DFT results

Compound	Symmetry	System	Method	Cell volume per atom [Å³ per atom]	experiment
AgAsS	Pnma	-	r2SCAN	23.4	-
NaBaAsSe3	P-3	-	r2SCAN+D3	29.2	-
Al2O3 (aluminum(III) oxide)	Cm	-	r2SCAN	9.9	Al2O3 (R-3c): volume 8.47 Å³/atom (300 K, diffraction)
BiCuO2	P21/m	-	r2SCAN	16.1	-
KCa3GaAl2Ge3O14	Cm	-	r2SCAN+rVV10	13.4	-
ordered Sn0.75Ge0.25	P-4m2	-	r2SCAN	32.0	-
TiNb2	P-3m1	-	r2SCAN+rVV10	17.6	-
WSi4As2P4	P21/m	-	rev-vdW-DF2	20.1	-
CaHfS3	Pnma	-	r2SCAN+rVV10	21.6	-
SrPb4Se5	P4/mmm	-	r2SCAN+rVV10	29.2	-
K2AgAu2	Immm	-	r2SCAN+rVV10	26.7	-
NbNF	I41md	-	r2SCAN	14.6	-
RuC (ruthenium monocarbide)	F-43m	-	r2SCAN+rVV10	11.6	-
TbSb (terbium monoantimonide)	P63/mmc	non-spin-polarized	r2SCAN+rVV10	30.1	TbSb (Fm-3m): volume 29.36 Å³/atom (diffraction)
CuPdTe2I	Pnma	-	r2SCAN	26.1	-
La2ThH6	I4/mmm	-	r2SCAN	14.6	-
ordered Sn0.1Ge0.5Si0.4	P1	-	HSE06	22.6	-
LuCu6Ta7O22	C2	-	r2SCAN	12.0	-
Ga4GeTe4	Cc	-	r2SCANh	29.3	-
Rh2WO6	P-31m	-	r2SCAN	10.4	-
ScCoB2	Cmcm	-	PBEsol	9.8	-
MgAl2Se4	Fd-3m	-	r2SCAN+rVV10	22.0	-
chalcopyrite AgAlS2	I-42d	-	r2SCAN	21.2	volume 20.80 Å³/atom (diffraction)
Zr6TiN6H2	R3m	-	r2SCAN	11.1	-